Formula	Symmetry	System	measured	Functional	Remark	Result
HfZrMo2N4	P4/mmm	-	-	PBEsol	without LO-TO splitting	highest-frequency Γ mode without LO–TO splitting 590 cm^-1
AlLiGeO4	#82	-	-	WC	doubtful	m_h* (harmonic average over directions) 4.756 m0
rocksalt boron monophosphide	-	-	BP (F-43m): volume = 11.68 Å³/atom (diffraction)	r2SCAN	-	atomic volume 10 Å³/atom
rocksalt scandium monoarsenide	-	pressurized to 2 GPa	-	PW91	-	mean density of states in a window of roughly ±0.2 eV centred on E_F 0.130 states/eV per atom
B2 LuAu	Pm-3m	+3% biaxial strain in the (001) plane	-	CHGNet 0.3.0 (machine-learned potential)	-	strain energy 8.392 meV per atom; mean in-plane normal stress in the tension-positive convention 2.050 GPa
TaTiCN	#123	-	-	PBEsol	-	mean density of states in a window of roughly ±0.2 eV centred on E_F 0.340 states/eV per atom; mean carrier speed at the Fermi energy 7.960 10⁵ m/s; modulus of rigidity (Hill average) 205.3 GPa; Hill Young's modulus E_H 507.6 GPa; elastic constant C11 573.9 GPa; elastic constant C12 248.5 GPa
Nb2AlC MAX phase	P63/mmc	-	-	r2SCAN	-	atomic volume 15 Å³/atom
SnSi5	#119	(001)-plane biaxial strain: -3%	-	LDA	-	computed bandgap 0.0 eV
NaI	Fm-3m	-	longitudinal speed of sound = 2.72 km/s (298 K), transverse speed of sound = 1.518 km/s (NaCl structure, polycrystal, derived from elastic constants and density, VRH average), Debye temperature = 164 K (cubic, single crystal)	LDA	-	speed of sound (longitudinal, polycrystalline) 2.944 km s⁻¹; polycrystalline transverse sound velocity 1.624 km s⁻¹; Debye characteristic temperature from elastic data 172.2 K
hexagonal niobium diboride	-	-	-	PBEsol	-	elastic constant C13 196.2 GPa; elastic constant C33 461.5 GPa; elastic constant C44 238.9 GPa; intraband plasma frequency ω_p (isotropic average) 8.505 eV; ħω_p,ab 8.373 eV; c-axis Drude plasma frequency 8.765 eV
BeZnS2	P-4m2	-	-	HSEsol	-	computed bandgap 4.0 eV
AlTi2B	#194	-	-	MACE-MPA-0 (machine-learned potential)	-	B_0 112 GPa